Calculated properties

MnRh3Sb4 (Pm); r²SCAN+rVV10; volume 19.8 Å³ per atom
YAuGe (P63mc); r²SCAN; volume 20.9 Å³ per atom [measured: volume = 20.52 Å³/atom (diffraction)]
tetragonal MgVO2 (#123); r²SCAN+U; volume 9.8 Å³ per atom
monoclinic Nd2AlMoO6 (#14); r²SCAN; volume 11.9 Å³ per atom
trigonal InC2 (#147); r²SCAN+rVV10; volume 15.3 Å³ per atom
monoclinic Ba2Ge2Bi (#11); r²SCAN; volume 37.9 Å³ per atom
Tl2InTaS5 (P-1); r²SCAN; volume 27.7 Å³ per atom
monoclinic Mn2W2O9 (#15); r²SCAN; volume 10.8 Å³ per atom
rhombohedral Zr6TaNb2C2N7 (#166); r²SCAN; volume 11.7 Å³ per atom
Ti2PN (Pnma); r²SCAN+rVV10; volume 12.7 Å³ per atom
monoclinic P3O7 (#9); r²SCAN+rVV10; volume 12.8 Å³ per atom
BaMoS3 (P21/c); r²SCAN; volume 23.1 Å³ per atom
trigonal Ag2PtMoTe6 (#147); r²SCAN+rVV10; volume 25.8 Å³ per atom
Fe3(PO4)(OH)6·3H2O (R3m); r²SCAN+U+rVV10; volume 8.7 Å³ per atom
triclinic CoGeMoSe6 (#1); r²SCAN+rVV10; volume 23.1 Å³ per atom
La4Co5Ru (C2/m); r²SCAN; volume 20.2 Å³ per atom
Cu2Mo2S5 (P21); r²SCAN+rVV10; volume 17.9 Å³ per atom
monoclinic CoF4 (#14); r²SCAN+U; volume 12.3 Å³ per atom
Sr5VSb4 (R3); r²SCAN; volume 33.7 Å³ per atom
HfTi2Nb5Se12 (P321); r²SCAN+rVV10; volume 20.6 Å³ per atom
orthorhombic RbAgSnBi2 (#26); r²SCAN; volume 34.3 Å³ per atom
triclinic La2CoSb3 (#2); r²SCAN+rVV10; volume 28.3 Å³ per atom
monoclinic Ta3Nb6Mo (#11); r²SCAN; volume 17.8 Å³ per atom
monoclinic Y2Co2Se5 (#8); r²SCAN+rVV10; volume 25.0 Å³ per atom
tetragonal Ra2PtO2 (#139); r²SCAN; volume 22.0 Å³ per atom
orthorhombic HgBeSe2 (#33); r²SCAN+rVV10; volume 22.1 Å³ per atom
tetragonal ZrAu2AsP (#129); r²SCAN+rVV10; volume 18.6 Å³ per atom
tetragonal CrAgAl2 (#99); r²SCAN; volume 15.4 Å³ per atom
tetragonal AgZnBSe3 (#82); r²SCAN+rVV10; volume 20.1 Å³ per atom
L12 ScAl3 (Pm-3m); PBEsol; volume 16.9 Å³ per atom
monoclinic LaCr3 (#12); r²SCAN; volume 21.1 Å³ per atom
Ag2CdGeO4 (I-4); r²SCAN; volume 15.0 Å³ per atom